{"compound": "CuInHfSe3 (copper indium hafnium selenide)", "space_group": "Cmcm", "method": "r2SCAN+rVV10", "bulk modulus B [GPa]": 43}
{"compound": "AgCdGaTe3 (silver cadmium gallium telluride)", "space_group": "Cm", "method": "HSE06 hybrid DFT", "calculated direct gap Eg^dir [eV]": 0.75}
{"compound": "Sr3Cu2Mo4O16 (strontium copper molybdenum oxide)", "space_group": "P-1", "method": "HSE06 hybrid DFT", "total magnetic moment per atom [μB/atom]": 0.00}
{"compound": "Na9Ba10AgTe10F10", "space_group": "P-4", "system": "K on Ba's site", "method": "r2SCAN+rVV10, against HSE06's band edges", "EA − EV of the dopant [eV]": 0.60, "deepest defect energy level (above the VBM or below the CBM, whichever is closer) [eV]": 0.60}
{"compound": "6H-GaAs", "method": "r2SCAN meta-GGA", "shear modulus [GPa]": 48, "Young's modulus [GPa]": 117, "observed": "GaAs (F-43m): shear modulus = 46.6 GPa, Young's modulus = 119 GPa (single crystal)"}
{"compound": "TiV2Tc3 intermetallic", "space_group": "P4/mmm", "method": "r2SCAN meta-GGA", "bulk modulus B [GPa]": 251}
{"compound": "DyCu4Ag intermetallic", "space_group": "F-43m", "system": "(111) surface plane", "method": "r2SCAN meta-GGA", "r2SCAN-calculated energy of nondissociative adsorption of CH4 [eV]": -0.21}
{"compound": "AgNb2Se4 (silver niobium selenide)", "space_group": "R-3m", "method": "r2SCAN+rVV10", "ρ [g/cm3]": 6.92, "energy relative to competing phases [meV atom⁻¹]": 58, "atomization energy per atom [eV/atom]": 4.74, "Fermi-level density of states [per eV per atom]": 0.46}
{"compound": "Ti2OsAl", "space_group": "Pmma", "method": "r2SCAN meta-GGA", "volume [Å³/atom]": 15.2}
{"compound": "HfCo5 intermetallic", "space_group": "F-43m", "method": "r2SCAN meta-GGA", "bulk modulus B [GPa]": 180}
{"compound": "rhombohedral YOF", "space_group": "R-3m", "method": "HSE06 hybrid DFT", "calculated direct gap Eg^dir [eV]": 6.64, "calculated band-gap energy (incl. SOC) [eV]": 6.64, "observed": "band gap = 7.2 eV (powder)"}
{"compound": "Pb3O4H2", "space_group": "P-42_1c", "method": "r2SCAN meta-GGA", "m*_DOS,e [m_e]": 3.26, "hole density-of-states effective mass [m_e]": 5.36, "average hole effective mass (r2SCAN) [m_e]": 2.18, "minimum interband spacing to the next-higher band over near-edge electron states [eV]": 0.00, "lightest principal electron mass [m_e]": 1.38, "m*e along the heaviest axis [m_e]": 1.42}
{"compound": "ScZr4Ge3 (scandium zirconium germanide)", "space_group": "I4/mcm", "method": "r2SCAN meta-GGA", "volume [Å³/atom]": 19.6}
{"compound": "CaLu2ZrS6", "space_group": "C2/c", "method": "r2SCAN+rVV10", "volume [Å³/atom]": 24.4}
{"compound": "Ge3N4", "space_group": "R3c", "method": "r2SCAN meta-GGA", "ρ [g/cm3]": 5.23, "energy relative to competing phases [meV atom⁻¹]": 37, "atomization energy per atom [eV/atom]": 4.49, "observed": "Ge3N4 (phase not stated): density = 5.24 g/cm³ (298 K)"}
{"compound": "Li2BaPt3", "space_group": "P6/mmm", "method": "r2SCAN meta-GGA", "ρ [g/cm3]": 11.33, "energy relative to competing phases [meV atom⁻¹]": -37, "atomization energy per atom [eV/atom]": 4.48, "Fermi-level density of states [per eV per atom]": 0.23}
{"compound": "HgAg4Ge2S7", "space_group": "Cc", "method": "DD-RSH-CAM with spin-orbit coupling", "calculated band gap [eV]": 2.02}
{"compound": "K6FeSi8", "space_group": "P-1", "method": "r2SCAN meta-GGA", "highest magnetic moment on any atom [μB]": 2.93, "saturation magnetization [T]": 0.00, "E(lowest non-FM order) − E(FM) [meV per magnetic atom]": -12}
{"compound": "BaLaAlHfO6", "space_group": "F-43m", "method": "r2SCAN meta-GGA", "ρ [g/cm3]": 7.59, "energy relative to competing phases [meV atom⁻¹]": 100, "atomization energy per atom [eV/atom]": 6.83}
{"compound": "MgGa2I8 (magnesium gallium iodide)", "space_group": "C2/m", "system": "(111) surface plane", "method": "r2SCAN+rVV10", "surface energy per unit area [J m-2]": 0.15}
{"compound": "SnBa2Se3F2 (011)", "space_group": "Pnma", "method": "r2SCAN+rVV10", "surface energy per unit area [J m-2]": 0.45}
{"compound": "FeRuRhGe (iron ruthenium rhodium germanide)", "space_group": "F-43m", "method": "r2SCAN meta-GGA", "total magnetic moment per atom [μB/atom]": 1.16}
{"compound": "LuY2PtC (lutetium yttrium platinum carbide)", "space_group": "Cmcm", "method": "r2SCAN meta-GGA", "enthalpy of formation [eV/atom]": -0.77}
{"compound": "TaNiRh intermetallic", "space_group": "I4mm", "method": "r2SCAN meta-GGA", "volume [Å³/atom]": 14.1}